| crystal | space group | case | theory | remark | result | experiment |
|---|---|---|---|---|---|---|
| CaAg3 | I4/mmm | - | PBE | - | DOS near E<sub>F</sub> (about ±0.2 eV) 0.392 states/eV per atom; mean Fermi speed 8.831 10⁵ m/s | - |
| Al<sub>4</sub>Ga<sub>2</sub>N<sub>3</sub>Sb<sub>3</sub> | P3m1, No. 156 | external pressure of 1.5 GPa | r2SCAN+rVV10 | - | a-axis length 3.108 Å; unit-cell edge length c 24.61 Å; theoretical density 5.282 g/cc; mean nearest-neighbor separation 2.197 Å; shortest N–neighbor distance in the first coordination shell 1.864 Å; largest N–ligand distance in the first coordination shell 2.076 Å | - |
| CTi<sub>2</sub> | Fd-3m, No. 227 | - | LDA | - | E<sub>form</sub> -0.72 eV/atom | - |
| Ge<sub>9</sub>Si | Imm2, No. 44 | - | r²SCAN | - | theoretical density 5.029 g/cc; mean nearest-neighbor separation 2.434 Å; a-axis length 3.996 Å; lattice constant b 19.96 Å; unit-cell edge length c 5.644 Å; average of the 4 shortest interatomic distances from the Si site 2.411 Å | - |
| Al<sub>4</sub>MnNd | Cmcm, No. 63 | - | PBE | - | average volume per atom 18.7 Å³/atom | - |
| MoReTe<sub>4</sub> | P-6m2, No. 187 | - | TPSS | doubtful: it includes the strain energy of another functional's geometry | E<sub>form</sub> -0.01 eV/atom | - |
| HfNbSi<sub>4</sub>W<sub>2</sub> | Pmm2, No. 25 | - | SCAN | - | calculated band gap 0.00 eV | - |
| AuIn<sub>2</sub>Sb<sub>2</sub> | P-3m1, No. 164 | - | PBE | - | average volume per atom 25.8 Å³/atom | - |
| C<sub>3</sub>GeO<sub>8</sub> | C2, No. 5 | - | PBEsol | - | theoretical density 3.688 g/cc; mean nearest-neighbor separation 1.408 Å; a-axis length 5.909 Å; lattice constant b 5.899 Å; unit-cell edge length c 6.114 Å; angle β between the conventional lattice vectors a and c 90.24 deg | - |
| Cr<sub>3</sub>HfNa<sub>2</sub>O<sub>8</sub> | R-3m, No. 166 | - | r²SCAN | - | net magnetization 0.57 μB/atom | - |
| HfO<sub>8</sub>Ti<sub>2</sub>Zr | Pmm2, No. 25 | - | MACE-MPA-0 (machine-learned potential) | - | E<sub>form</sub> -3.22 eV/atom | - |
| ScGe2SbSe5 | P3m1 | - | MACE-MPA-0 (machine-learned potential) | doubtful: it includes the strain energy of another functional's geometry | E<sub>form</sub> -0.61 eV/atom | - |
| 24R-CSi | - | +2.4% biaxial (10-10) strain at constant perpendicular cell length | PBE | - | energy relative to the unstrained structure 19.92 meV per atom; average of the two in-plane principal stresses (tension taken as positive) 12.13 GPa | - |
| O<sub>8</sub>SiSn<sub>3</sub> | Pmmm, No. 47 | - | HSE06 | - | calculated min. direct gap 2.568 eV | - |
| diamond-cubic Ge | - | - | r²SCAN | - | VRH Poisson's ratio 0.196; Vickers hardness predicted by an empirical model 8.170 GPa; longitudinal sound speed in the polycrystalline material 5.210 km s⁻¹; polycrystalline shear wave velocity 3.203 km s⁻¹; elastic-constant Debye temperature T<sub>D</sub> 370.7 K | Poisson's ratio 0.207 (isotropic average of measured elastic constants), microindentation hardness 7.644 GPa, longitudinal speed of sound 5.41 km/s, transverse speed of sound 3.18 km/s (298 K, quasi-isotropic), Debye temperature 374 K (compiled low-temperature limit) |
| CdSSeZn | Amm2, No. 38 | - | rev-vdW-DF2 | - | calculated band gap 0.00 eV | Cd0.5Zn0.5S0.5Se0.5 (wurtzite, P63mc): band gap 2.43 eV (film, 300 K, optical transmission) |
| NbWSi2 | Pmmm | at 3 GPa | LDA | - | average volume per atom 14.4 Å³/atom | - |
| AlGaNP | P3m1, No. 156 | - | LAK | - | average volume per atom 15.5 Å³/atom | - |
| Ni<sub>5</sub>Pd<sub>2</sub> | Immm, No. 71 | keeping the Fe<sub>2</sub>Ni<sub>5</sub> lattice | PBE | - | mean nearest-neighbor separation 2.402 Å; average of the 12 shortest interatomic distances from the Pd site 2.538 Å | - |
| BaO<sub>6</sub>SrTi<sub>2</sub> | P4mm, No. 99 | - | LDA | - | E<sub>form</sub> -3.57 eV/atom | - |
| BaSi<sub>2</sub> | P6/mmm, No. 191 | - | LDA | - | average volume per atom 23.9 Å³/atom | volume 26.87 Å³/atom (diffraction) |
| O<sub>8</sub>ScSi<sub>2</sub>Ta | I-4m2, No. 119 | - | HSEsol | - | calculated band gap 5.40 eV | - |
| SSb<sub>2</sub>Te<sub>2</sub> | P3m1, No. 156 | (0001) biaxial strain, ε = -2.4% | PET-MAD-S 1.6+D3(BJ) (machine-learned potential) | - | average volume per atom 28.9 Å³/atom | - |
| La<sub>3</sub>O<sub>6</sub>Y | P3m1, No. 156 | - | PBE | - | a-axis length 3.882 Å; unit-cell edge length c 12.23 Å; theoretical density 6.257 g/cc; mean nearest-neighbor separation 2.385 Å; shortest La–neighbor distance in the first coordination shell 2.328 Å; largest La–ligand distance in the first coordination shell 2.681 Å | - |
| As<sub>2</sub>Ga<sub>3</sub>Sb | Imm2, No. 44 | - | PBE | - | E<sub>form</sub> -0.27 eV/atom | - |
| BaSrHfTiO6 | Pmm2 | - | MACE-MPA-0 (machine-learned potential) | - | average volume per atom 13.8 Å³/atom | - |
| Al<sub>3</sub>InSb<sub>4</sub> | Amm2, No. 38 | under uniaxial strain of -1% in the [001] direction | PET-OMAD-S (machine-learned potential) | - | average volume per atom 30.3 Å³/atom | - |
| B2 RuTi | - | - | revPBE | - | average volume per atom 14.9 Å³/atom | volume 14.42 Å³/atom (diffraction) |
| InSbSe<sub>3</sub> | R3m, No. 160 | external pressure of 4 GPa | PBEsol | - | a-axis length 3.971 Å; unit-cell edge length c 25.13 Å; theoretical density 6.872 g/cc; mean nearest-neighbor separation 2.741 Å; shortest Se–neighbor distance in the first coordination shell 2.706 Å; largest Se–ligand distance in the first coordination shell 2.933 Å | InSbSe3 (α, orthorhombic) at ambient pressure: density 6.07 g/cm³ |
| Hf<sub>2</sub>S<sub>5</sub>SeZr | P3m1, No. 156 | (0001) biaxial strain, ε = +1.5% | PBE+D3(BJ) | - | hole effective mass (harmonic mean over directions) 0.319 m₀; energy relative to the unstrained structure 4.583 meV per atom; average of the two in-plane principal stresses (tension taken as positive) 2.295 GPa | - |
| low-temperature CrI<sub>3</sub> | - | - | LDA | - | largest local magnetic moment (spin contribution) 3.429 μB | ordered moment 3 μB (for Cr, 4 K, neutron powder diffraction) |
| InGa3P3As | Cm | -3% biaxial strain in the (001) plane, other dimensions held | LDA | - | calculated min. direct gap 0.945 eV | - |